strontium yttrium niobate (Sr2YNbO6) in Pn-3, No. 201
functional: hybrid DFT (HSE06)
calculated least direct gap: 4.77 eV
calculated band gap with spin-orbit coupling: 4.74 eV
lab value: Sr2YNbO6 (P21/c): band gap = 3.9 eV (powder, diffuse reflectance)

Cs3OBr in P6_3/mmc, No. 194
functional: hybrid DFT (HSE06)
calculated least direct gap: 3.01 eV
calculated band gap with spin-orbit coupling: 3.00 eV

Gd2SiO4(CO3) in P-1, No. 2
functional: hybrid DFT (HSE06)
calculated least direct gap: 6.81 eV

Cs2NaRuCl6 in P-3m1, No. 164
functional: hybrid DFT (HSE06)
calculated least direct gap: 2.12 eV

Bi2Ge2Te5 in R3m, No. 160
functional: hybrid DFT (HSE06)
calculated least direct gap: 0.55 eV
calculated band gap with spin-orbit coupling: 0.00 eV

Tutton salt Tl2Ni(SO4)2·6H2O
functional: hybrid DFT (HSE06)
calculated least direct gap: 5.94 eV
calculated band gap with spin-orbit coupling: 5.75 eV

C3H2AgN3O2 in P21/c
functional: hybrid DFT (HSE06)
calculated least direct gap: 2.75 eV
calculated band gap with spin-orbit coupling: 2.72 eV

C10H8N2O in P-1, No. 2
functional: hybrid DFT (HSE06)
calculated least direct gap: 3.23 eV
calculated band gap with spin-orbit coupling: 3.19 eV

CuAs2F8 in C2/m, No. 12
functional: r2SCAN+U+rVV10
calculated least direct gap: 2.84 eV

Cs3LaPm2Te6 in C2/m, No. 12
functional: r2SCAN+rVV10
remark: 4f levels left out
calculated least direct gap: 2.07 eV
calculated band gap with spin-orbit coupling: 1.36 eV
calculated least direct gap with spin-orbit coupling: 1.95 eV

Ca5Sn2 in Cccm, No. 66
functional: hybrid DFT (HSE06)
calculated least direct gap: 0.47 eV
calculated band gap with spin-orbit coupling: 0.08 eV
calculated least direct gap with spin-orbit coupling: 0.48 eV

MgIn2CrF6 in I4/mmm, No. 139
functional: hybrid DFT (HSE06)
calculated least direct gap: 2.40 eV